Within MACE-MPA-0 (machine-learned potential), rock-salt KH (remark: without LO-TO splitting) is found to have a maximum zone-center phonon frequency (no LO-TO splitting) of 483 cm⁻¹.

Within SevenNet-l3i5 (machine-learned potential), NaLaTa<sub>2</sub>O<sub>6</sub> [P4/mmm] is found to have a formation energy of -2.76 eV per atom.

Within PBE+D3(BJ), InAuSb<sub>2</sub> [P3m1] is found to have a density of electronic states g(E) within roughly 0.2 eV on either side of the Fermi level of 0.534 states/eV per atom and an average band velocity magnitude at E<sub>F</sub> of 6.383 10⁵ m/s.

Within PBE+D3(BJ), Ba<sub>2</sub>CdSnH<sub>8</sub> [P4mm] (-2% (001) biaxial strain) is found to have a density of electronic states g(E) within roughly 0.4 eV on either side of the Fermi level of 0.073 states/eV per atom, a strain energy per atom of 2.945 meV/atom and an average in-plane stress (tensile positive) of -1.544 GPa.

Within DFT (PBEsol), SnGe<sub>2</sub>SiO<sub>8</sub> [P3] (external pressure of 5 GPa) is found to have an electron band mass of 0.68 m_e.

Within PBE+D3(BJ), TaW<sub>2</sub>HfSe<sub>8</sub> [P-6m2] is found to have a density of electronic states g(E) within roughly 0.4 eV on either side of the Fermi level of 0.307 states/eV per atom.

HfTi<sub>3</sub> [P4/mmm] was studied in r2SCAN meta-GGA, where its density of electronic states g(E) within roughly 0.2 eV on either side of the Fermi level equals 1.606 states/eV per atom.

TlInSe2 [I4/mcm] was studied in DFT-LDA, where its arithmetic mean of the Voigt and Reuss shear moduli equals 17.22 GPa, its Young's modulus E in the Hill approximation equals 44.61 GPa, its C11 equals 55.03 GPa, its C12 equals 22.08 GPa and its C13 equals 22.92 GPa. In experiments on it, the C11 is 42.11 GPa (single crystal, ultrasonic pulse-echo overlap), the C12 is 12.59 GPa (single crystal, ultrasonic pulse-echo overlap) and the C13 is 8.93 GPa (single crystal, ultrasonic pulse-echo overlap).

HfSi<sub>3</sub>C<sub>2</sub>Ge<sub>2</sub> [Cm] was studied in DFT-LDA, where its atomic volume equals 14.3 Å3/atom.

Within DFT (PBEsol), Fe<sub>2</sub>InO<sub>4</sub> [R-3m] (ferromagnetic (10-10) planes stacked antiferromagnetically) is found to have a largest atomic spin magnetic moment of 3.504 μB.

rock-salt SrS was studied in HSE06 hybrid DFT, where its theoretical band gap equals 3.48 eV. Measurements on it find a band gap of 4.1 eV.

TaPbSe2 [P-6m2] (-3% uniaxial strain along [11-20]) was studied in DFT-LDA, where its atomic volume equals 22.8 Å3/atom. As measured, unstrained TaPbSe2 (P-6m2) has a volume of 23.96 Å³/atom (diffraction).

Within PBE+D3(BJ), Zr<sub>3</sub>V<sub>2</sub>S<sub>2</sub>Se<sub>8</sub> [P3m1] is found to have an atomic volume of 21.5 Å3/atom.

BaCaTi<sub>2</sub>O<sub>6</sub> [P4/mmm] (uniaxial strain ε = +1% along [001]) was studied in DFT (PBE), where its theoretical band gap equals 1.80 eV.

CdZn<sub>3</sub>S<sub>2</sub>Se<sub>2</sub> [Cmm2] (+0.8% (100) biaxial strain) was studied in PBEsol+D3, where its hole effective mass m<sub>h</sub>* harmonically averaged over directions equals 0.301 m_e, its strain energy per atom equals 1.035 meV/atom and its average in-plane stress (tensile positive) equals 0.944 GPa.

Within r2SCAN meta-GGA, Co<sub>2</sub>PBr [P-6m2] (-1.5% (0001) biaxial strain) (remark: doubtful) is found to have a density of electronic states g(E) within roughly 0.2 eV on either side of the Fermi level of 0.312 states/eV per atom.

Within GFN1-xTB (tight binding), Ge5Si3 [P3m1] (+3.6% uniaxial strain along [1-100]) (remark: without LO-TO splitting) is found to have a maximum zone-center phonon frequency (no LO-TO splitting) of 413 cm⁻¹.

Ru<sub>2</sub>GeSi [P2<sub>1</sub>] was studied in DFT-LDA (remark: doubtful: it includes the strain energy of another functional's geometry), where its formation energy equals -0.45 eV per atom.

Within rev-vdW-DF2, BeGeCTe [R3m] is found to have a density of electronic states g(E) within roughly 0.2 eV on either side of the Fermi level of 0.526 states/eV per atom and an average band velocity magnitude at E<sub>F</sub> of 7.164 10⁵ m/s.

Within PW91, příbramite (CuSbSe<sub>2</sub>) [Pnma] (-2% (010) biaxial strain) is found to have a strain energy per atom of 4.638 meV/atom and an average in-plane stress (tensile positive) of -1.507 GPa.

Li<sub>2</sub>Br<sub>3</sub> [R-3c] was studied in r2SCAN meta-GGA, where its density of electronic states g(E) within roughly 0.2 eV on either side of the Fermi level equals 1.024 states/eV per atom.

Within DFT (PBEsol), α-WO<sub>3</sub> [P4/ncc] (remark: doubtful: it includes the strain energy of another functional's geometry) is found to have a formation energy of -2.19 eV per atom. Experiment gives WO3 (P21/c) a formation enthalpy of -201.45 kcal/mol (298 K, yellow form).

RhCuAl<sub>2</sub> [P4/mmm] was studied in DFT (PBEsol), where its density of electronic states g(E) within roughly 0.2 eV on either side of the Fermi level equals 0.295 states/eV per atom and its average band velocity magnitude at E<sub>F</sub> equals 7.153 10⁵ m/s.

CuC<sub>5</sub>N<sub>3</sub>H<sub>4</sub>S [P2<sub>1</sub>] (under biaxial strain of +1% in the (001) plane, other dimensions fixed) was studied in PBE+D3(BJ) (remark: doubtful), where its hole effective mass m<sub>h</sub>* harmonically averaged over directions equals 1.868 m_e.

NaCd [Pmmn] (uniaxial strain ε = +1.2% along [100]) was studied in DFT (PBEsol), where its longest Na–X distance (X = first-shell neighbor) equals 3.463 Å and its mean transverse strain ε<sub>trans</sub> equals -0.183 %.

ZrTiSe<sub>4</sub> [P2/m] was studied in PBE+D3(BJ), where its atomic volume equals 22.3 Å3/atom. Experimentally, it has a volume of 23.13 Å³/atom (diffraction).

AgPd<sub>2</sub>FeO<sub>4</sub> [C2/m] (-3% (001) biaxial strain) was studied in DFT (PBEsol), where its lattice constant a equals 11.63 Å, its b lattice parameter equals 2.724 Å, its c equals 6.117 Å, its ρ equals 7.600 g/cc, its mean nearest-neighbour (NN) spacing equals 1.919 Å and its d<sub>min</sub>(Fe–first shell) equals 1.863 Å.

TaMoRe<sub>2</sub> [P2/m] was studied in rev-vdW-DF2, where its density of electronic states g(E) within roughly 0.2 eV on either side of the Fermi level equals 0.798 states/eV per atom and its average band velocity magnitude at E<sub>F</sub> equals 5.320 10⁵ m/s.

Within rev-vdW-DF2, GeSb<sub>2</sub>SeTe<sub>3</sub> [R3m] (uniaxial strain ε = -2.25% along [11-20]) is found to have an atomic volume of 29.5 Å3/atom.

Within r2SCAN meta-GGA, CrPt<sub>3</sub>Si<sub>4</sub> [R3] (remark: doubtful: it includes the strain energy of another functional's geometry) is found to have a formation energy of -0.33 eV per atom.

Within DFT-LDA, InGaSe<sub>2</sub> [R3m] (-1.6% (0001) biaxial strain) (remark: without LO-TO splitting) is found to have a maximum zone-center phonon frequency (no LO-TO splitting) of 278 cm⁻¹.

Within DFT (PBE), Sn<sub>5</sub>Si<sub>11</sub> [Pm] is found to have an atomic volume of 24.7 Å3/atom.